Simulation summary

1. 1T-platinum diselenide (P-3m1), nanosheet, layer count 2: DFT (LDA) (remark: doubtful: the gap is so narrow that the bands may be crossed or inverted) calculated electronic band gap 0.1 eV; vs experiment: PtSe2 (1T bilayer, P-3m1): band gap = 0.62 eV (few layers, film, 2 layers, scanning tunneling spectroscopy)
2. GeSi₇ (Amm2), substitutional Ga impurity at the Ge site, substitution level 1/4: MACE-MPA-0 (machine-learned potential) ΔE_sub 0.3 eV
3. zinc telluride (ZnTe), (10-10) slab, approx. thickness 11 Å, Se instead of the outermost Te: PBE+D3 calculated Eg (direct) 1.792 eV
4. RuOsP₄ (P2₁/c): PET-OMat-S (machine-learned potential) Voigt–Reuss–Hill shear modulus 130.6 GPa, E_VRH 320.6 GPa, maximum zone-centre phonon frequency ω_max of the modelled cell 525.1 1/cm, mixing energy relative to RuP₂ and OsP₂ in the Pnnm structure -1.196 meV atom⁻¹, ν (Hill average) 0.227, polycrystalline longitudinal sound velocity 6.918 km s⁻¹
5. GaScAs₂ (P3m1): DFT-PBEsol volume 25 A^3/atom
6. SnTiCaSrO₆ (Pmmm): DFT-PBE formation energy per atom -2.6 eV atom⁻¹
7. In₂SbAs (P-4m2), neutral As self-interstitial, supercell size: 32 atoms, reference: pure elements: DFT-PBE defect formation enthalpy ΔHf 1.8 eV
8. hcp Hf (P63/mmc), (11-20) surface, 6.4 Å film: optB88-vdW (remark: doubtful: it includes the strain energy of another functional's geometry) surface energy 2.1 J/m2